First-principles data

In experiments on LaAuCd (P-62m), a = 7.862, c = 4.159 Å (diffraction).
Task: estimate the r2SCAN meta-GGA result for LaAuCd (P-62m).
Answer: lattice constant a 7.956 Å and lattice constant c 4.141 Å

Q: What does r2SCAN+rVV10 give for anatase TiO2 with 2 Te for Ti in 8 formula units (one quasi-random cell, stress-free, space group P-1, the ideal anatase cell's axes a ≤ b) (remark: not checked against measurements)?
A: The lattice constant a is 3.773 Å, the lattice constant b is 3.864 Å, the lattice constant c is 10.745 Å, the volume per formula unit is 38.68 Å³ and the largest deviation of a cell angle from 90° is 6.6 degrees.

Task: estimate the r2SCAN meta-GGA result for rock salt GaN with Mg on 4.17% of the cation sites and Si on 4.17% of the cation sites (stress-free, one quasi-random Ga44Mg2Si2N48 cell) (remark: not checked against measurements).
Answer: lattice constant a 4.211 Å

Q: What does r2SCAN+rVV10 give for a coherent, periodic (111) multilayer of perovskite-phase SrTiO3 and CaTiO3 (cation planes per layer: 2 and 2 alternating, stress: 0, space group: P1, axes: pseudocubic, a ≤ b ≤ c) (remark: not checked against measurements)?
A: The lattice constant a is 3.849 Å, the lattice constant b is 3.858 Å, the lattice constant c is 3.858 Å, the volume per formula unit is 57.28 Å³, the mean bond angle at the anions that join octahedra is 161.8 degrees and the largest deviation of a cell angle from 90° is 0.1 degrees.

Q: What does r2SCAN+rVV10 give for In-doped rutile TiO2 with 2 In replacing Ti and 1 O vacancy per 12 formula units (lowest-energy configuration found, zero stress, space group Pm, axes of the ideal rutile cell with a ≤ b) (remark: not checked against measurements; the rutile cell can't hold a distortion that may lower it)?
A: The lattice constant a is 4.640 Å, the lattice constant b is 4.640 Å, the lattice constant c is 3.043 Å, the volume per formula unit is 32.72 Å³ and the largest deviation of a cell angle from 90° is 2.6 degrees.

As measured, ScRuSi (Pnma) has a = 6.622, b = 4.1, c = 7.044 Å (orthorhombic Co2P-type (TiNiSi-type), 300 K, powder XRD, on the paper's own axes).
Q: What does RPBE give for orthorhombic ScRuSi?
A: The lattice constant a is 6.7036 Å, the lattice constant b is 4.1831 Å and the lattice constant c is 7.0457 Å.

Task: estimate the DFT-LDA result for rutile-structured TiO2 with Ti-site Sn substitution (1 in 8 f.u.) (P-1 film in (001) orientation, epitaxial strain η = +2%, ideal rutile axes labeled so that a ≤ b) (remark: not checked against measurements).
Answer: lattice constant a 4.669 Å, lattice constant b 4.669 Å, lattice constant c 2.919 Å, volume per formula unit 31.81 Å³ and largest deviation of a cell angle from 90° 0.1 degrees

Q: What does r2SCAN+rVV10 give for anatase-type TiO2 with Ti-site co-doping by 1 Al and 1 Sb per 16 formula units (lowest-energy atomic arrangement found, Pmm2 after optimization at zero stress, referred to ideal anatase axes a ≤ b) (remark: not checked against measurements)?
A: The lattice constant a is 3.773 Å, the lattice constant b is 3.775 Å, the lattice constant c is 9.557 Å and the volume per formula unit is 34.03 Å³.

Experiment gives LiNi2Sn (Fm-3m) a = 5.963 Å (diffraction).
Task: estimate the DFT (PBEsol) result for LiNi2Sn (Fm-3m) (remark: the lattice has imaginary phonons at 295 K in one or more functionals).
Answer: lattice constant a 5.9166 Å

Q: What does DFT (PBEsol) give for Ruddlesden-Popper Sr2TiO4 with 1 La for Sr and 1 Al for Ti in 4 formula units (lowest arrangement found, stress-free, space group Pmm2, the ideal Ruddlesden-Popper cell's axes a ≤ b) (remark: not checked against measurements)?
A: The lattice constant a is 3.839 Å, the lattice constant b is 3.839 Å, the lattice constant c is 12.492 Å, the volume per formula unit is 92.06 Å³, the mean bond angle at the anions that join octahedra is 177.0 degrees and the largest deviation of a cell angle from 90° is 0.1 degrees.

Q: What does r2SCAN+rVV10 give for Cd-doped zinc-blende ZnO (25% of cations replaced) (0 GPa, Zn36Cd12O48 quasirandom supercell, single configuration) (remark: not checked against measurements)?
A: The lattice constant a is 4.659 Å.

Q: What does DFT-LDA give for planar-constrained hexagonal h-GaN with 12.5% of the cations replaced by Mg and 12.5% by Zr (0 GPa, Ga36Mg6Zr6N48 quasirandom supercell, single configuration) (remark: not checked against measurements)?
A: The lattice constant a is 3.372 Å and the lattice constant c is 4.593 Å.

Q: What does DFT (PBEsol) give for Gd-doped zinc-blende Al0.75Sc0.25N (2.08% of cations replaced) (0 GPa, Al35Sc12GdN48 quasirandom supercell, single configuration) (remark: not checked against measurements)?
A: The lattice constant a is 4.513 Å.

Task: estimate the DFT (PBEsol) result for La-substituted wurtzite GaN (33.3% cation-site substitution) ((0001) film, -3% biaxial strain, one Ga32La16N48 SQS) (remark: not checked against measurements).
Answer: lattice constant a 3.328 Å and lattice constant c 5.659 Å

Task: estimate the r2SCAN+rVV10 result for bulk hcp Co (free of mechanical stress) (remark: not checked against measurements).
Answer: lattice constant a 2.466 Å and lattice constant c 4.002 Å

Task: estimate the DFT (PBEsol) result for Zn and Hf co-doped wurtzite AlN (8.33% and 8.33% of cation sites, respectively) ((0001) film, +2% biaxial strain, one Al40Zn4Hf4N48 SQS) (remark: not checked against measurements).
Answer: lattice constant a 3.232 Å and lattice constant c 4.929 Å

Task: estimate the r2SCAN meta-GGA result for Ca-Ta codoped zincblende GaN with 16.7% and 8.33% of the cations replaced, respectively (0 GPa, Ga36Ca8Ta4N48 quasirandom supercell, single configuration) (remark: not checked against measurements).
Answer: lattice constant a 4.651 Å

Task: estimate the r2SCAN+rVV10 result for La-doped polar orthorhombic HfO2 (Pca2₁) with La on 6.25% of cation sites and charge-compensating vacancies on 1.56% of O sites ((111) film, -1% biaxial strain, one Hf30La2O63 SQS) (remark: not checked against measurements).
Answer: lattice constant a 5.238 Å, lattice constant b 5.027 Å and lattice constant c 5.082 Å

Q: What does r2SCAN meta-GGA give for polar orthorhombic (Pca21) ZrO2 with Ga on 6.25% of the cation sites, Sc on 6.25% of the cation sites and compensating vacancies on 3.12% of the O sites (stress-free, one quasi-random Zr28Ga2Sc2O62 cell) (remark: not checked against measurements; the polar phase is strongly distorted)?
A: The lattice constant a is 5.271 Å, the lattice constant b is 5.079 Å and the lattice constant c is 5.095 Å.

Task: estimate the r2SCAN meta-GGA result for LaIrAs (I41md).
Answer: lattice constant a 4.225 Å and lattice constant c 14.903 Å

Task: estimate the r2SCAN meta-GGA result for layered hexagonal Al0.83Sc0.17N alloyed with Gd (4.17% of the cation sublattice), flat layers imposed (0 GPa, Al38Sc8Gd2N48 quasirandom supercell, single configuration) (remark: not checked against measurements).
Answer: lattice constant a 3.392 Å and lattice constant c 4.297 Å

Task: estimate the r2SCAN+rVV10 result for zinc-doped TiO2 anatase (1 Zn in place of titanium and 1 vacant oxygen site in 16 formula units) (lowest-energy configuration found, zero stress, space group Pm, axes of the ideal anatase cell with a ≤ b) (remark: not checked against measurements).
Answer: lattice constant a 3.751 Å, lattice constant b 3.801 Å, lattice constant c 9.710 Å, volume per formula unit 34.61 Å³ and largest deviation of a cell angle from 90° 0.3 degrees

Task: estimate the DFT (PBEsol) result for Sn-doped wurtzite Zn0.67Mg0.33O with Sn on 2.08% of cation sites and charge-compensating vacancies on 2.08% of cation sites (0 GPa, Zn30Mg16SnO48 quasirandom supercell, single configuration) (remark: not checked against measurements).
Answer: lattice constant a 3.268 Å and lattice constant c 5.126 Å

Task: estimate the DFT (PBEsol) result for wurtzite Al0.67Sc0.33N with La on 16.7% of the cation sites (stress-free, one quasi-random Al24Sc16La8N48 cell) (remark: not checked against measurements).
Answer: lattice constant a 3.419 Å and lattice constant c 5.129 Å

Task: estimate the DFT-LDA result for B-Y codoped zincblende AlN with 12.5% and 12.5% of the cations replaced, respectively (0 GPa, Al36B6Y6N48 quasirandom supercell, single configuration) (remark: not checked against measurements).
Answer: lattice constant a 4.376 Å

Task: estimate the DFT (PBEsol) result for thallium monosulfide (R-3m) (remark: without dispersion, so weakly bound layers or chains may lie too far apart).
Answer: lattice constant a (hexagonal axes) 3.992 Å and lattice constant c (hexagonal axes) 20.922 Å

Task: estimate the r2SCAN meta-GGA result for wurtzite AlN with Y on 16.7% of the cation sites, with the dopants filling whole columns along c (stress-free, Al40Y8N48 cell) (remark: not checked against measurements).
Answer: lattice constant a 3.229 Å and lattice constant c 5.069 Å

Task: estimate the DFT (PBEsol) result for layered hexagonal GaN alloyed with Sc (33.3% of the cation sublattice), flat layers imposed (pinned to the wurtzite polymorph's (0001) surface mesh, biaxial in-plane strain of +1%, cation disorder from a single Ga32Sc16N48 SQS) (remark: not checked against measurements).
Answer: lattice constant a 3.332 Å and lattice constant c 4.749 Å

When Ti6O (P-31m) is measured, a = 5.13, c = 4.74 Å (diffraction).
Task: estimate the r2SCAN meta-GGA result for Ti6O (P-31m).
Answer: lattice constant a 5.103 Å and lattice constant c 4.729 Å

Task: estimate the HSE06 hybrid DFT result for Gd-substituted wurtzite AlN (41.7% cation-site substitution) (0 GPa, Al28Gd20N48 quasirandom supercell, single configuration) (remark: not checked against measurements).
Answer: lattice constant a 3.445 Å and lattice constant c 5.261 Å

Task: estimate the r2SCAN meta-GGA result for Mg-doped polar orthorhombic HfO2 (Pca2₁) with Mg on 3.12% of cation sites and charge-compensating vacancies on 1.56% of O sites ((111) film, -1% biaxial strain, one Hf31MgO63 SQS) (remark: not checked against measurements).
Answer: lattice constant a 5.217 Å, lattice constant b 5.016 Å and lattice constant c 5.052 Å

Measurements on InSb (F-43m) find a = 6.479 Å (cubic).
Q: What does RPBE give for indium monoantimonide (F-43m)?
A: The lattice constant a is 6.716 Å.